Computed values

We ran PBE on Ge1 Hf1 Mg2 O6 [R3] and found that its volume is 11 Å³ per atom.
When Au2 Sc1 [I4/mmm] is calculated with PET-OMat-S (machine-learned potential), the volume is 19 Å³ per atom.
We ran SevenNet-0 (machine-learned potential) on Sn2GeSi4 [R3m] (+1% biaxial strain in the (0001) plane) and found that its volume is 25 Å³ per atom.
When Pb2 Pd1 [I4/mcm] ((001)-plane biaxial strain: +0.5%) is calculated with r²SCAN, the volume is 24 Å³ per atom. In experiments on unstrained Pb2 Pd1 (I4/mcm), the volume is 22.95 Å³/atom (diffraction).
When Al1 O6 Sr2 Ta1 [P4/mmm] is calculated with PBEsol, the volume is 12 Å³ per atom.
We ran PBEsol on Li2PtPdZn4 [R-3m] (-2% uniaxial strain along [11-20]) and found that its volume is 13 Å³ per atom.
We ran SevenNet-l3i5 (machine-learned potential) on rutile VO2 [P42/mnm] (remark: doubtful: it relaxed to a cell whose proportions differ from the given one's by over 8%) and found that its volume is 10 Å³ per atom. In the lab, VO2 (P42/mnm) shows a volume of 9.77 Å³/atom (diffraction).
When Cd1 S5 Se1 Zn5 [P3m1] is calculated with MACE-MPA-0 (machine-learned potential), the volume is 22 Å³ per atom.
When rock-salt YS [Fm-3m] is calculated with CHGNet 0.3.0 (machine-learned potential), the volume is 21 Å³ per atom. In the lab, it shows a volume of 20.65 Å³/atom (diffraction).
When O4 Ti1 W1 [Cmmm] (at p = 8 GPa) is calculated with PBEsol, the volume is 10 Å³ per atom.
When O8 Ru1 Ta3 [Cm] (at p = 6 GPa) is calculated with PET-OMat-S (machine-learned potential), the volume is 13 Å³ per atom.
When Ge1 O4 Sn1 [Pnc2] is calculated with MACE-MPA-0 (machine-learned potential), the volume is 11 Å³ per atom.